{"formula": "CsCl-type CoSi", "sg": "Pm-3m", "xc": "OFR2", "volume per atom [Å³/atom]": 10.4}
{"formula": "monoclinic Ta₅Pt", "sg": "C2/m", "case": "(100)-plane biaxial strain: +1.5%", "xc": "r2SCAN", "volume per atom [Å³/atom]": 17.7}
{"formula": "tetragonal TiRh₂NiB", "sg": "P4/mmm", "xc": "PBEsol", "volume per atom [Å³/atom]": 12.4}
{"formula": "rhombohedral Si₂Al₃", "sg": "R-3m", "xc": "PBEsol", "volume per atom [Å³/atom]": 15.2}
{"formula": "NiAs-type MgSe", "sg": "P63/mmc", "xc": "r2SCAN", "volume per atom [Å³/atom]": 20.5}
{"formula": "trigonal PtPd₂", "sg": "P-3m1", "case": "(0001)-plane biaxial strain: +2%", "xc": "HSE12s", "volume per atom [Å³/atom]": 15.1}
{"formula": "CaC2-II", "sg": "C2/c", "xc": "SevenNet-0 (machine-learned potential)", "volume per atom [Å³/atom]": 16.3, "measured": "CaC2 (P-1): volume 16.32 Å³/atom (diffraction)"}
{"formula": "hexagonal CdHgSeTe", "sg": "P-6m2", "xc": "optB88-vdW", "volume per atom [Å³/atom]": 35.2}
{"formula": "tetragonal WRu₂Ni", "sg": "P4/mmm", "case": "uniaxial strain ∥ [001]: +2%", "xc": "HSE06", "volume per atom [Å³/atom]": 13.2}
{"formula": "monoclinic SrGa₄O₇", "sg": "C2/c", "case": "uniaxial strain ∥ [001]: +0.8%", "xc": "PBEsol", "volume per atom [Å³/atom]": 14.3, "measured": "unstrained SrGa4O7 (C2/c): volume 14.11 Å³/atom (diffraction)"}
{"formula": "trigonal Ca₂ZnO₃", "sg": "P-3m1", "xc": "PBEsol+D3", "volume per atom [Å³/atom]": 11.9}
{"formula": "triclinic AgSO₄ (silver(II) sulphate)", "sg": "P-1", "xc": "r2SCAN", "volume per atom [Å³/atom]": 13.7}